First-principles data

orthorhombic Na2LiInP2 (sodium lithium indium phosphide) in No. 72 by r2SCAN+rVV10 -> V/N 20.9 Å³/atom
hexagonal CsW3O9 (cesium tungsten oxide) in No. 191 by r2SCAN -> V/N 13.9 Å³/atom
monoclinic Na2LaI5 (sodium lanthanum iodide) in No. 12 by r2SCAN -> V/N 43.5 Å³/atom
tetragonal intermetallic SrHg2Sn2 in No. 139 by PBEsol -> V/N 27.8 Å³/atom
rhombohedral CaY5As4 (calcium yttrium arsenide) in No. 166 by r2SCAN -> V/N 28.5 Å³/atom
orthorhombic CdCrSe2 (cadmium chromium selenide) in No. 24 by r2SCAN -> V/N 25.0 Å³/atom
tetragonal Cr3NiH4 (chromium nickel hydride) in No. 123, spin polarisation off by r2SCAN -> V/N 6.9 Å³/atom
CdZnSi2As4 in I-42m by r2SCAN+rVV10 -> V/N 22.4 Å³/atom
tetragonal Bi2LaO4I in No. 123 by r2SCAN+D4 -> V/N 19.4 Å³/atom [observed: volume 19.32 Å³/atom (diffraction)]
tetragonal intermetallic Li2InPb2 in No. 139 by r2SCAN -> V/N 23.1 Å³/atom
rhombohedral LiLuO2 (lithium lutetium oxide) in No. 166 by r2SCAN -> V/N 11.6 Å³/atom
cubic BaIrP (barium iridium phosphide) in No. 198 by r2SCAN+rVV10 -> V/N 22.6 Å³/atom
tetragonal ZnMoO4 (zinc molybdenum oxide) in No. 82, spin polarisation off by r2SCAN -> V/N 24.9 Å³/atom [observed: ZnMoO4 (P-1): volume 14.27 Å³/atom (diffraction)]
tetragonal Na2KBN2 in No. 139 by rev-vdW-DF2 -> V/N 15.2 Å³/atom
tetragonal Na2LiGa3Te6 (sodium lithium gallium telluride) in No. 122 by r2SCAN+rVV10 -> V/N 32.2 Å³/atom
tetragonal AuTlGe2Br4 in No. 140 by r2SCAN+rVV10 -> V/N 27.5 Å³/atom